Simulation summary

formula & symmetry & functional & B_0 [GPa] & measured \\
\hline
MoPt15B16 & Cm & r2SCAN meta-GGA & 206 & - \\
Y7BiMn8Te8O48 & P-1 & r²SCAN+U & 149 & - \\
Pr3Ga5O12 & Ia-3d & r2SCAN meta-GGA & 168 & - \\
ErPtSi & Pnma & r2SCAN meta-GGA & 148 & - \\
GdMnAl4 & Pmma & r2SCAN meta-GGA & 87 & - \\
CaNiF6 & R-3 & r2SCAN meta-GGA & 28 & - \\
FeIn3Al8Sb12 & P1 & r²SCAN+rVV10 & 54 & - \\
Ba2TeBr2 & Pnma & r2SCAN meta-GGA & 23 & - \\
Co11Ga24P & I4/mmm & r2SCAN meta-GGA & 127 & - \\
B20 FeSi & - & r2SCAN meta-GGA & 197 & bulk modulus = 172 GPa (B20, powder, X-ray diffraction in multianvil apparatus) \\
KNa3Ga4Te6 & C2/m & r²SCAN+rVV10 & 25 & - \\
Sc5Hf5Si6 & Amm2 & r²SCAN+rVV10 & 112 & - \\
Lu2Fe2Ge2C & C2/m & r2SCAN meta-GGA & 116 & - \\
Sr11Ag4In9 & Cmmm & r2SCAN meta-GGA & 33 & - \\
V3CAs & Cmcm & r²SCAN+rVV10 & 207 & - \\
LuBiTe3 & R3m & r²SCAN+rVV10 & 31 & - \\